Benchmark for LTO Nd2NiO4

Volume. Calculations give 13.11 Å³/atom with r²SCAN+U. Experiment gives 13.05 Å³/atom (diffraction) and 13.04 Å³/atom (diffraction).